{"compound": "monoclinic ZrO2", "space_group": "P21/c", "system": "+0.8% biaxial strain in the (010) plane", "method": "MACE-MPA-0 (machine-learned potential)", "mean atomic volume [A^3/atom]": 12, "lab value": "unstrained ZrO2 (P21/c): volume 11.88 Å³/atom (diffraction)"}
{"compound": "tetragonal ordered Cd2Ge0.5Si0.5O4", "space_group": "I-4, tetragonal", "method": "MACE-MPA-0 (machine-learned potential)", "mean atomic volume [A^3/atom]": 15}
{"compound": "γ-iron", "method": "DFT-PBE", "remark": "not the ground state", "mean atomic volume [A^3/atom]": 11, "lab value": "volume 11.58 Å³/atom (diffraction)"}
{"compound": "monoclinic TaVSe5", "space_group": "Pm, monoclinic", "method": "DFT-PBE", "mean atomic volume [A^3/atom]": 33}
{"compound": "tetragonal WAs", "space_group": "I41md, tetragonal", "method": "MACE-MPA-0 (machine-learned potential)", "mean atomic volume [A^3/atom]": 16}
{"compound": "tetragonal Ge2SiN4", "space_group": "I-42d, tetragonal", "system": "biaxial ε∥ = -0.75%, (100) plane", "method": "DFT-PBEsol", "mean atomic volume [A^3/atom]": 11}
{"compound": "delta′-niobium nitride", "space_group": "P63/mmc, hexagonal", "system": "+1% uniaxial strain parallel to [0001]", "method": "DFT-PBE", "mean atomic volume [A^3/atom]": 11, "lab value": "unstrained NbN (P63/mmc): volume 10.55 Å³/atom (diffraction)"}
{"compound": "AgCuSnBi", "space_group": "P3m1", "method": "DFT-PBEsol", "mean atomic volume [A^3/atom]": 22}